Calculated properties

[GFN1-xTB (tight binding)] Ga4N3P (Amm2) (remark: without LO-TO splitting): highest optical phonon frequency at Γ = 437 1/cm
[rev-vdW-DF2] W2SSeTe2 (P3m1), +3% (0001) biaxial strain (remark: without LO-TO splitting): highest optical phonon frequency at Γ = 367 1/cm
[DFT (r2SCAN)] Na2SO4 (Cmcm) (remark: without LO-TO splitting): highest optical phonon frequency at Γ = 1202 1/cm [measured: Na2SO4 (thenardite, Fddd): highest zone-centre phonon = 1154 cm⁻¹ (Raman spectroscopy)]
[MACE-MPA-0+D3(BJ) (machine-learned potential)] In2GeSnO7 (Cm) (remark: without LO-TO splitting): highest optical phonon frequency at Γ = 856 1/cm
[GFN1-xTB (tight binding)] B3AlN2As2 (P3m1) (remark: without LO-TO splitting): highest optical phonon frequency at Γ = 855 1/cm
[PET-MAD-S 1.6 (machine-learned potential)] CuTe2Br, 2D form, using the CuTe2Cl cell parameters (remark: without LO-TO splitting): highest optical phonon frequency at Γ = 198 1/cm
[MACE-MPA-0+D3(BJ) (machine-learned potential)] Cs2TaNbO6 (P4/mmm) (remark: without LO-TO splitting): highest optical phonon frequency at Γ = 686 1/cm
[DFT (PBEsol)] AlInGa2O6 (R3) (remark: without LO-TO splitting): highest optical phonon frequency at Γ = 670 1/cm
[MACE-MPA-0 (machine-learned potential)] Sn2GeSiO8 (Pmmm) (remark: without LO-TO splitting): highest optical phonon frequency at Γ = 834 1/cm
[PET-OMAD-S (machine-learned potential)] Ti4MoN5 (R-3m) (remark: without LO-TO splitting): highest optical phonon frequency at Γ = 609 1/cm
[DFT (PBEsol)] NbMoCSi (Pmm2) (remark: without LO-TO splitting): highest optical phonon frequency at Γ = 643 1/cm
[DFT (PBEsol)] hexagonal La2O3 (P-3m1), -3% biaxial strain in the (11-20) plane (remark: without LO-TO splitting): highest optical phonon frequency at Γ = 452 1/cm [measured: unstrained La2O3 (P-3m1): highest zone-centre phonon = 408 cm⁻¹ (single crystal, Raman spectroscopy)]
[DFT (PBE)] Sn5ZnSe6 (R3) (remark: without LO-TO splitting): highest optical phonon frequency at Γ = 157 1/cm
[CHGNet 0.3.0 (machine-learned potential)] Pt3Al (Pm-3m) (remark: without LO-TO splitting): highest optical phonon frequency at Γ = 194 1/cm
[PBE+D3(BJ)] HfSSe (P3m1) (remark: without LO-TO splitting): highest optical phonon frequency at Γ = 304 1/cm
[SevenNet-0 (machine-learned potential)] RhPtO4 (Pmmm) (remark: without LO-TO splitting): highest optical phonon frequency at Γ = 692 1/cm
[DFT (LDA)] zinc blende ZnS (F-43m), -2% biaxial strain in the (001) plane (remark: without LO-TO splitting): highest optical phonon frequency at Γ = 304 1/cm [measured: unstrained ZnS (F-43m): highest zone-centre phonon = 278 cm⁻¹ (at 16 K, by Raman scattering)]
[DFT (PBEsol)] GaAl2BAs4 (Pmm2) (remark: without LO-TO splitting): highest optical phonon frequency at Γ = 572 1/cm
[vdW-DF-C09] ordered Hf0.5Ti0.5N (Pmmn) (remark: without LO-TO splitting): highest optical phonon frequency at Γ = 683 1/cm
[SevenNet-0 (machine-learned potential)] Pb2NbSnO6 (Pmm2) (remark: without LO-TO splitting): highest optical phonon frequency at Γ = 762 1/cm
[rVV10] SnZnO2 (P4mm) (remark: without LO-TO splitting): highest optical phonon frequency at Γ = 503 1/cm
[DFT (LDA)] 1T-hafnium(IV) sulfide (P-3m1) (remark: without LO-TO splitting): highest optical phonon frequency at Γ = 336 1/cm [measured: highest zone-centre phonon = 336 cm⁻¹ (single crystal, Raman scattering)]
[DFT (PBEsol)] ferroelectric lithium metaniobate (remark: without LO-TO splitting): highest optical phonon frequency at Γ = 877 1/cm [measured: LiNbO3 (R-3): highest zone-centre phonon = 738 cm⁻¹ (powder, Raman scattering)]
[MACE-MPA-0+D3(BJ) (machine-learned potential)] Sr2ZrPbO6 (P4/mmm), using the Ba2ZrPbO6 cell parameters (remark: without LO-TO splitting): highest optical phonon frequency at Γ = 697 1/cm
[CHGNet 0.3.0 (machine-learned potential)] ordered Sn0.25Si0.75 (P3m1) (remark: without LO-TO splitting): highest optical phonon frequency at Γ = 344 1/cm
[GFN1-xTB (tight binding)] SnSi11 (R3) (remark: without LO-TO splitting): highest optical phonon frequency at Γ = 461 1/cm
[DFT (r2SCAN)] Ga3As2Sb (Imm2), -3% (100) biaxial strain (remark: without LO-TO splitting): highest optical phonon frequency at Γ = 283 1/cm
[PBE+D3(BJ)] ordered AlSe0.5S0.5 (P3m1) (remark: without LO-TO splitting): highest optical phonon frequency at Γ = 479 1/cm
[MEAM (force field)] α-Ti (P63/mmc), +3.6% shear strain between [0001] and [1-100] (remark: without LO-TO splitting): highest optical phonon frequency at Γ = 259 1/cm
[PET-OMat-S (machine-learned potential)] ordered Ta0.2Nb0.8P (C2/m) (remark: without LO-TO splitting): highest optical phonon frequency at Γ = 403 1/cm
[PET-OMat-S (machine-learned potential)] Ag6InSn (P4/mmm) (remark: without LO-TO splitting): highest optical phonon frequency at Γ = 136 1/cm
[MACE-MPA-0 (machine-learned potential)] ordered Ge0.75Sn0.25 (Cmmm) (remark: without LO-TO splitting): highest optical phonon frequency at Γ = 158 1/cm